First-principles data

r2SCAN run on Zr4GeSb7 [Pm] finished: cell length a = 7.331 Å, cell length b = 3.987 Å, c = 9.661 Å
LDA run on orthorhombic CoB (cobalt monoboride) [#62], (001) slab, 7.8 Å film (remark: doubtful: it includes the strain energy of another functional's geometry) finished: surface energy per unit area = 3.80 J m⁻²
MACE-MPA-0 (machine-learned potential) run on rhombohedral Al8AsP3Sb4 [#160] finished: elastic stiffness coefficient c44 = 26.62 GPa, maximum zone-centre phonon frequency ω_max of the modelled cell = 397.2 cm⁻¹, Al2AsSb–Al2PSb mixing energy (R3m endmembers as reference) = 0.271 meV per atom
PET-OMat-S (machine-learned potential) run on tetragonal ordered In0.5Al0.5Sb [#115] finished: volume = 33.2 A^3/atom
PBEsol run on A15 Nb3Ga [Pm-3n], Pb substituting for Ga, 1 in 8 finished: DOS within ~0.4 eV of E_F = 1.248 states/eV per atom
PET-OMat-S (machine-learned potential) run on monoclinic ScAl2In3N6 [#10] finished: volume = 11.4 A^3/atom
PBE run on monoclinic GeSi2O6 [#5], N replacing O (N(O)) (site 3 of 3), 2.78% N finished: net spin magnetic moment per cell = 1 μB, maximum local spin moment = 0.542 μB
MACE-MPA-0 (machine-learned potential) run on trigonal MgCdZn2O4 [#156], neutral interstitial Mg (Mg(i)), 32-atom cell, from the pure elements finished: formation enthalpy = -0.53 eV
PBEsol run on monoclinic ordered Ta0.5Nb0.5P [#7] finished: maximum zone-centre phonon frequency ω_max of the modelled cell = 413.9 cm⁻¹, NbP–TaP mixing energy (I41md endmembers as reference) = -1.394 meV per atom
PBE run on rhombohedral PbSiGe2 [#160], (11-20) slab, 10.6 Å film finished: calculated band gap E_g = 0.00 eV
PBE run on cubic LuPd3 [#221], neutral Lu monovacancy (V(Lu)), 32-atom cell (remark: doubtful) finished: DOS within ~0.4 eV of E_F = 0.692 states/eV per atom
PBEsol run on zinc-blende GaN [F-43m] finished: formation energy per atom = -0.58 eV per atom [measured: GaN (P63mc): formation enthalpy -130 kJ/mol (a quantity whose measured values have been debated)]